When the etch step H2O2(g) → H2O (near the surface, with no covalent bond to it) + O (on the site's own Si and its neighbour Si), with the surface's Si-Si (the named bond) parted (the first reaction of H2O2 near the Si-Si dimer bond of (*Ge)(*Si)(*SiH)SiH; Ge in place of one of the site's Si neighbours) on Si(100)-(2×1) slab fully H-capped at the dimers, one H per dimer atom (A = 1.18 nm² per surface cell) is calculated with transition-state theory on HSE06-D3(BJ)//r²SCAN+rVV10 (remark: r2SCAN+rVV10 missed its lab check on barriers; another bond may react more easily), the log10 of the reaction rate per free site (s⁻¹) from the gas at 1 Torr and 25 °C is -13.2, the log10 of the reaction rate per free site (s⁻¹) from the gas at 1 Torr and 250 °C is -6.4, the log10 of the reaction rate per free site (s⁻¹) from the gas at 1 Torr and 600 °C is -2.6, the base-10 logarithm of the forward rate constant in s⁻¹ at 25 °C, with the adsorbed state as the initial state is -6.1 and the base-10 logarithm of the forward rate constant in s⁻¹ at 250 °C, with the adsorbed state as the initial state is 1.7.

When H interstitial in a stack of monoclinic HfO₂(010) between two TiN(001) electrodes (in m-HfO₂, 7.8 Å from the electrode surface plane at interface 1, areal density 9.4×10¹³ cm⁻²) is calculated with r²SCAN (remark: one site in one model; only one void was searched; not checked against measurements), the E^f at EF of the metal electrode, vs. H₂ molecules is 0.49 eV.

We ran r²SCAN + Landauer transport on the Σ17 (223)[1-10] symmetric tilt grain boundary in fcc Cu (remark: this method missed its lab check) and found that its specific resistance is 0.138 fΩ m², its mean electron reflection probability is 13.3 % and its Landauer conductance per unit area is 0.9683 ×10¹⁵ S/m².

We ran r²SCAN on an O atom (bonded to 1 In, 2 Ga and 1 Zn; 3.68 Å from the defect) at interstitial H (charge -1; as a hydroxyl; nearest metals Ga at 2.4 Å, Ga at 2.5 Å, Zn at 2.5 Å, Zn at 2.7 Å and In at 2.9 Å) in amorphous InGaZnO4 of low density (5.53 g/cm³) (remark: not checked against measurements; a learned potential made the glass; metals trap two of the electrons, and in HSE06 such forms are almost never as stable as charge +1; includes a lasting rearrangement of the glass; without the cell's charged background, about 0.2 eV higher per unit of positive charge; with the core hole its sign may differ) and found that its O 1s XPS binding energy shift (initial-state approximation) referenced to the mean of all O sites in the defect-free film is 0.57 eV and its change in the atom's initial-state O 1s binding energy on introducing the defect is -0.08 eV.

We ran r²SCAN on a Zn atom (neighbours O at 2.03, 2.06, 2.08, 2.11 and 2.26 Å; nearest metal Zn at 2.98 Å) in gallium zinc oxide (amorphous, 2 Ga per 1 Zn) (pristine, quenched model 2) (remark: not checked against measurements; a learned potential made the glass) and found that its Zn 1s XPS binding energy shift (initial-state approximation) referenced to the mean of all Zn sites in the defect-free film is -0.20 eV.

When the reaction N(surface) + 3 HF(g) → 3 F(surface) + NH3(g) on β-Si3N4(0001) with 6.0 F and 6.0 NH per nm², after replacing 2.7 N per nm² by 3 F each (1.50 nm² cell) is calculated with HSE06//r²SCAN+rVV10 (remark: not checked against measurements; a rebuilt layer, which a real surface needn't reach; this coverage is unstable against its neighbours, or a lower structure was missed), the integral reaction energy at this coverage, averaged from zero coverage is -1.95 eV and the mean energy of reaction for raising the coverage from 2.0 per nm² to this value is -1.01 eV.

When the Σ31 (651)[-111] symmetric tilt grain boundary in CsCl-type NiAl is calculated with GGA-PBEsol (remark: not checked against measurements; a lower structure may exist; may depend on the cell's size), the ideal work of separation is 2.81 J/m^2.

When the gas-phase reaction Al(C2H5)2I → Al(C2H5)2 + I is calculated with a collision-limit estimate on r²SCAN-D4//PBE0-D3(BJ) with Lindemann falloff (remark: not checked against measurements), the log10 of the upper-bound rate coefficient in s⁻¹ (300 °C, 100 Pa N₂ buffer gas) is -15.7.

When La₃Pt₄ (R3̄) (geometry optimized at the r²SCAN level) is calculated with LAK + Boltzmann transport with a constant mean free path (remark: the same calculation in r2SCAN missed its lab check; the mean Hall coefficient's sign depends on the scattering that is assumed), the weak-field ordinary Hall coefficient at 295 K with the magnetic field along the a axis is -5.87 ×10⁻¹⁰ m³/C, the RH (ordinary, B → 0, B ∥ c, T = 295 K, negative if electron-like) is 5.56 ×10⁻¹⁰ m³/C and the direction-averaged initial slope dρ_H/dB of the ordinary Hall resistivity at 295 K (negative if electron-like) is -2.06 ×10⁻¹⁰ m³/C.

When one He atom in densified amorphous SiO2 is calculated with r²SCAN+rVV10 (remark: not checked against measurements; the glass is a bond-switching model), the median Ea for permeation (highest transition state on the easiest route through the glass vs. the free gas, n = 5 cells) is 0.49 eV, the permeation barrier height ΔE‡ + ΔZPE (highest point of the easiest path through the glass minus the free gas, median of 5 cells) is 0.54 eV, the overall diffusion barrier along the optimal minimum-energy path (MEP) through the glass, referenced to the lowest-energy site (5-cell median) is 0.52 eV and the E_diff incl. ZPE (top of easiest path through the glass vs. lowest site, median of 5 cells) is 0.55 eV.

When a sodium dopant on a gallium site (Na(Ga)) in α-Ga₂O₃ (defects of charge -2 at 1×10²⁰ cm⁻³, no scattering by free electrons or holes, mean over crystal directions) is calculated with PBEsol (partly with r²SCAN force constants) + T-matrix and Boltzmann transport (remark: the same calculation in r2SCAN missed its lab check on dopants that give free carriers; the defect's scattering is probably a little low), the phonon thermal conductivity at room temperature with mean free paths limited to 20 nm by boundary scattering is 5.35 W/(m K), the phonon thermal conductivity at room temperature with mean free paths limited to 100 nm by boundary scattering is 8.17 W/(m K) and the phonon thermal conductivity at room temperature with mean free paths limited to 1000 nm by boundary scattering is 12.0 W/(m K).

When the silicon-oxygen pair (Si(Hf)–Oᵢ) in HfZrO₄ (Pc) (chemically ordered alloy, most stable configuration at every charge state) is calculated with HSE06 (remark: not checked against measurements), the trace of the relaxation volume tensor for q = -2, EF at the VBM is 7.7 Å³, the relaxation volume at charge -2, Fermi level at the bottom of the conduction band is 4.2 Å³, the gradient of formation energy against tensile biaxial strain, (001) plane, charge -2, p-type limit (EF at VBM) is 11 meV/% and the strain derivative of the defect formation energy under uniaxial tension along [100], charge state -2, Fermi level at the VBM is 4 meV/%.

When the 11 O atoms (those within 4 Å of the defect) at an O vacancy (charge +2; the missing O was bonded to 1 Ga and 2 Zn; nearest metals Ga at 1.8 Å, Zn at 2.6 Å, Zn at 3.0 Å, Zn at 3.3 Å and Zn at 3.5 Å) in amorphous In-Ga-Zn oxide (In:Ga:Zn = 1:3:6) is calculated with r²SCAN (remark: not checked against measurements; a learned potential made the glass; includes a lasting rearrangement of the glass; without the cell's charged background, about 0.2 eV higher per unit of positive charge), the initial-state ⟨EB(defect) − EB(no defect)⟩ for the O 1s level of the same atoms is 0.10 eV.

When the aqueous cleavage of the Si-Cl bond of Si(OSiH3)3-Cl (a cluster model of SiO2 with leftover Cl) by water (+3 explicit H2O, pure H2O, direct, no adduct) is calculated with PBE0-D3(BJ)/SMD//B3LYP-D4 (remark: this method missed its lab check), the G_rel of the reactant complex (RC) at 25 °C, with the infinitely separated reactants set to zero is 27.1 kJ mol⁻¹, the ΔG(TS) vs. isolated reactants at 25 °C (Si–O formation, Si–Cl scission, 2 H transfers) is 53.8 kJ mol⁻¹ and the G_rel of the product complex (25 °C, reference: infinitely separated reactants) is -16.7 kJ mol⁻¹.

We ran ωB97M-V//ωB97X-D3(BJ) on the gas-phase ion-pair formation e⁻ + (CH2SiH2)2 → C2H7Si2⁺ (SMILES [CH]1[SiH2]C[SiH2]1) (rearranged) + H⁻ + e⁻ (parent molecule: 1,3-disilacyclobutane) (remark: not checked against measurements) and found that its minimum energy thermochemically required for the reaction at 0 K is 9.86 eV.

We ran ωB97M-V/SMD//B3LYP-D4 with no outer waters on aqueous-phase [Al(NCS)(H₂O)₅]2+ (octahedral, singlet, ligand bound by 1 N; ligand, in any protonation state: thiocyanate) and found that its Al–ligand Wiberg bond order (N donor) is 0.50, its lowest Al–OH2 Wiberg bond index is 0.35 and its WBI_max(Al–OH₂) is 0.37.

When a struck O lattice atom in Al₂O₃ (corundum phase, 190 atoms, 0 K, recoil atom 4-fold coordinated by Al, initial velocity at ≈3° to one of its bonds (toward the partner atom), 3° to the vector toward a coordinating atom and 120° to the c direction, along a line passing 0.1 Å from the Al atom 1.9 Å in front) is calculated with r²SCAN molecular dynamics (remark: this method missed its lab check in oxides; from the kinematics of one head-on collision with a free atom), the minimum incident Xe ion energy to transfer the threshold displacement energy (any surviving defect) is 106 eV and the threshold electron energy for any lasting knock-on damage is 242 keV.

When an O atom (bonded to 1 In and 2 Ga at 1.88 to 2.18 Å) in amorphous InGaZnO_x (In/Ga/Zn molar ratio 2/2/1) (pristine, quenched model 2) is calculated with r²SCAN (remark: such values missed their lab check; a learned potential made the glass), the ¹⁷O quadrupole coupling constant (C_Q) is -4.33 MHz and the quadrupolar asymmetry parameter ηQ is 0.80.

We ran LAK ΔSCF on r²SCAN geometries on an O atom (neighbours Ga at 1.84 Å (which has 4 O), Ga at 1.86 Å (4 O), Ga at 1.94 Å (5 O)) in amorphous InGaZnO_x (In/Ga/Zn molar ratio 4/2/3) (pristine, quenched model 4) (remark: not checked against measurements; a learned potential made the glass) and found that its O 1s binding energy relative to the average for oxygen in the defect-free film is 0.70 eV.

We ran optB88-vdW//r²SCAN+rVV10 on the reaction [C4H10O3P]H* + Hf(OtBu)4 → [C4H10O3P]Hf(OtBu)3* + tBuOH (Hf(OtBu)4 = tetrakis(tert-butoxo)hafnium) at a full inhibitor layer of butylphosphonic acid (bound by BuPO3H2 → PC4H10O3* + ½ H2; 5.4 per nm²), less one molecule per cell, on bare W(110) (1.48 nm² cell) (remark: not checked against measurements; a higher saddle may lie on the way; an inhibitor lifts off the surface, over an unknown barrier; an unconfirmed saddle; the reference layer relaxed to a lower form) and found that its apparent barrier (transition state vs. separated reactants) is -0.02 eV and its activation barrier from the adsorbed state is 1.12 eV.

We ran r²SCAN+rVV10 on the etch step *Ga + *AsH + HF(g) + HF(g) → *Ga-F + *AsH-H + HF(g) (HF splitting its H-F bond over Ga and AsH, with a second HF as the proton's relay) on GaAs(110), with one OH on each top Ga and one H on each top As (A = 1.35 nm² per surface cell) (remark: not checked against measurements; the surface is metastable, as it has a lower form) and found that its ΔEco-ads of the two molecules prior to reaction (negative means binding) is -1.86 eV, its energy of reaction between the separated reactants and the separated products is 0.76 eV and its reaction energy before product desorption, relative to the separated reactants is 0.21 eV.

When the SiHCl₃* → SiCl₃* + H* step on the Si-terminated IrSi(011) slab (axes b < a < c) is calculated with harmonic transition-state theory on rev-vdW-DF2 (remark: this method missed its lab check on barriers), the 200 °C forward rate constant, log10(k/s⁻¹) is 11.7, the 300 °C forward rate constant, log10(k/s⁻¹) is 11.7, the 400 °C forward rate constant, log10(k/s⁻¹) is 11.8, the log10 of the site-normalized backward rate constant in s⁻¹ at unit coverages, 300 °C is 0.0 and the log10 of the fraction of gas-phase collisions with the surface that lead to reaction at 300 °C is -0.5.

We ran r²SCAN with HSE06 band edges on fluorine at an interstitial site (Fᵢ) in anatase TiO₂ (remark: a lower state may be missing) and found that its lower limit of the stable charge states is -1 e.

We ran rev-vdW-DF2 on cyclo[C(CHCH₃)CHCHCHCH]* → cyclo[C(CHCH₂)CHCHCHCH]* + H* on Ru(0001) (remark: not checked against measurements) and found that its ΔrE for separately adsorbed species is -0.41 eV.

We ran CCSD(T)//PBE0-D3(BJ) on the gas-phase reaction BMe3(NMe3) → BMe3 + NMe3 and found that its bond dissociation enthalpy (BDE) at 298 K is 80.1 kJ mol⁻¹.

When a Ga atom (neighbours O at 1.86, 1.87, 1.87 and 1.88 Å; nearest metal Ga at 2.84 Å; 4.26 Å from the defect) at an O vacancy (charge +1; the missing O was bonded to 2 Ga and 2 Zn; nearest metals Zn at 1.9 Å, Ga at 2.0 Å, Ga at 2.5 Å, Zn at 2.6 Å and Zn at 3.1 Å) in amorphous Ga-Zn oxide (Ga:Zn = 1:1) is calculated with r²SCAN (remark: a learned potential made the glass; this form is never the stable one in HSE06), the atomic s spin population ρs in the PAW sphere is 0.004 electrons, the atomic p spin population (PAW sphere) is 0.005 electrons and the atomic d spin population ρd within the PAW radius is 0.001 electrons.

When an O atom (bonded to 2 Ga and 1 Zn; 2.70 Å from the defect) at an O vacancy holding two H (charge +2; as one H on metal and a hydroxyl; the missing O was bonded to 1 In, 1 Ga and 2 Zn; nearest metals Ga at 1.7 Å, Zn at 2.1 Å, Zn at 2.3 Å, In at 2.8 Å and Ga at 3.5 Å) in amorphous In-Ga-Zn oxide (In:Ga:Zn = 1:3:2) is calculated with LAK on r²SCAN geometries (remark: such values missed their lab check; a learned potential made the glass), the ¹⁷O quadrupole coupling constant (C_Q) is 4.62 MHz.

When FeB-type TiSi is calculated with RPBE, the cell parameter a is 6.5873 Å, the b lattice parameter is 3.6691 Å and the length of lattice vector c is 5.0418 Å. Experimentally, it has a = 6.55, b = 3.64, c = 4.99 Å (published cell of synthetic TiSi, on the paper's own axes).

We ran r²SCAN+rVV10 on wurtzite-type GaN with calcium substituted on 25% and tantalum on 12.5% of the cation sites (fully relaxed, single Ga₃₀Ca₁₂Ta₆N₄₈ SQS) and found that its effective CN of N is 3.4 and its average length of bonds to N is 1.987 Å.

When a C atom (in C10H8Ru; bonded to H, 2 C and Ru; C-C 1.42 to 1.45 Å, C-Ru 2.21 Å; one of 4 alike) of reacted RuCp2 (split into C10H8Ru (on Ir) and 2 × H (on Ir)) on bare (111)-oriented iridium surface (surface coverage 0.98 nm⁻²) is calculated with RPBE ΔSCF on r²SCAN+rVV10 geometries (remark: its lab check passed, but had no case like this; other products may be lower), the BE(C 1s) relative to the Fermi edge with single-line experimental calibration is 284.40 eV.

When the fluorine-fluorine pair (F(O)–Fᵢ) in bixbyite In₂O₃ (lowest-energy structure taken separately for each charge) is calculated with HSE06 (remark: the supercell may bias an open shell's anisotropy; not checked against measurements), the thermodynamic transition level ε(+1/0) relative to the valence band maximum at a hydrostatic volumetric strain of -1.5% is 0.331 eV, the thermodynamic transition level ε(+1/0) relative to the valence band maximum at a hydrostatic volumetric strain of +1.5% is 0.388 eV, the (+1/0) transition level above the valence band maximum under +2% biaxial (001) in-plane strain, for the lowest-energy orientation is 0.383 eV, the Fermi level above EV at which the stable charge state changes between +1 and 0, for the lowest-energy defect orientation at -1% strain under uniaxial stress along [110] is 0.350 eV and the Fermi level above EV at which the stable charge state changes between +1 and 0, for the lowest-energy defect orientation at +1% strain under uniaxial stress along [110] is 0.381 eV.

When the gas-phase dissociation Hf(EtCp)(NMe2)⁻ → Hf(EtCp)⁻ + NMe2 is calculated with ωB97M-V//ωB97X-D3(BJ) (remark: not checked against measurements; a ground state's spin is unsure), the D(0 K) is 3.89 eV.